- Na2ThSnS4 (P2/m): PET-MAD-S 1.6 (machine-learned potential) (remark: without LO-TO splitting) highest zone-center phonon frequency 298 cm-1
- HgLiCl3 (C2/m, no. 12): HSE06+D3(BJ) volume 23.9 Å³/atom
- TaMg2N3 (C2/c, no. 15): PBEsol hole mass (harmonic mean over directions) 0.594 m_e, shear modulus (Hill average) 73.09 GPa, Young's modulus (Hill average) 189.2 GPa, Poisson's ratio (Hill average) 0.295, longitudinal speed of sound in a polycrystal 6.384 km/s
- AlGaCdSSe3 (P1, no. 1), biaxially strained by +1% in the (001) plane: PBEsol volume 24.7 Å³/atom
- PdPtTiMg (F-43m, no. 216): WC theoretical band gap 0.00 eV
- γ-TeO2, [010], [001] shear strain component = +4.5%: r²SCAN mean distance to the nearest neighbour 1.875 Å, shortest distance from O to its first shell of neighbours 1.853 Å, longest distance from O to its first shell of neighbours 2.087 Å
- Zn2AgCuRb2Se4 (C2/m, no. 12): PBEsol mean electronic relative permittivity 5.826, long-wavelength refractive index (mean over directions) 2.414
- BaCaRh2Ge2 (P4mm): vdW-DF2 density of states within about 0.2 eV of the Fermi level 0.570 states/eV per atom
- TiO2 (Pmmn, no. 59): HSE06 (remark: doubtful: it includes the strain energy of another functional's geometry) formation energy -3.19 eV/atom; vs observed: TiO2 (P42/mnm): formation enthalpy = -3.261 eV/atom (298 K, CODATA review of thermochemical data)
- GaIn6ScN8 (P3m1, no. 156): r²SCAN lowest optical phonon at the zone centre (negative if imaginary) 39.01 cm⁻¹, mean lattice thermal conductivity at 300 K 43.99 W/(m K), lattice thermal conductivity across the c axis at 300 K 53.40 W/(m K), lattice thermal conductivity along the c axis at 300 K 25.17 W/(m K), mean lattice thermal conductivity at 300 K with a single isotope of each element 44.43 W/(m K)
- Al2GaInSb2As2 (Cm, no. 8): M06-2X theoretical smallest direct gap 3.453 eV
- Al3Co2Ta (P4/mmm, no. 123): PBEsol volume 12.9 Å³/atom
- Nb2Ta3 (R-3m, no. 166): HSE06 theoretical band gap 0.00 eV
- AlNb2Zr (P4/mmm, no. 123): PBEsol elastic constant C33 233.3 GPa, elastic constant C44 66.27 GPa, Drude plasma energy (mean over directions) 4.609 eV, Drude plasma energy (in the basal plane) 4.655 eV, Drude plasma energy (along c) 4.517 eV, resistivity times mean free path, ρλ (mean over directions) 9.709 10⁻¹⁶ Ω m²
- PdK2S2 (Cmc21, no. 36): HSE06 formation energy -1.04 eV/atom
- AlGa4N5 (Imm2, no. 44): r²SCAN+D3(BJ) volume 11.1 Å³/atom
- Hg3Mg2SeTe4 (R3m, no. 160): r²SCANh theoretical band gap 0.48 eV
- SnNb3 (Pm-3n, no. 223), lattice fixed to that of Mo3Sn: PBEsol (remark: doubtful) electron-phonon coupling constant λ 2.018, electrons' mean free path at 300 K 0.834 nm; vs observed: unstrained SnNb3 (Pm-3n): electron–phonon coupling constant = 1.67
- AlAuTi (F-43m, no. 216): rSCAN mean electron effective mass 0.72 m_e
- TaKF6 (Fm-3m, no. 225): MS2 volume 23.8 Å³/atom
- Hg2Cd4S4TeSe (P1, no. 1): rev-vdW-DF2 (remark: doubtful: it includes the strain energy of another functional's geometry) formation energy -0.44 eV/atom
- Si2CGe (P3m1), +2.4% biaxial strain in the (0001) plane: vdW-DF3-opt1 volume 15.8 Å³/atom
- Au5V (P2/m, no. 10), biaxially strained by -0.75% in the (001) plane: HSEsol volume 16.7 Å³/atom
- MnGa4 (Im-3m), -1% biaxial strain in the (001) plane: r²SCAN density 6.497 g/cm³, mean distance to the nearest neighbour 2.402 Å, shortest distance from Mn to its first shell of neighbours 2.402 Å, longest distance from Mn to its first shell of neighbours 2.402 Å, strain normal to the (001) plane 0.665 %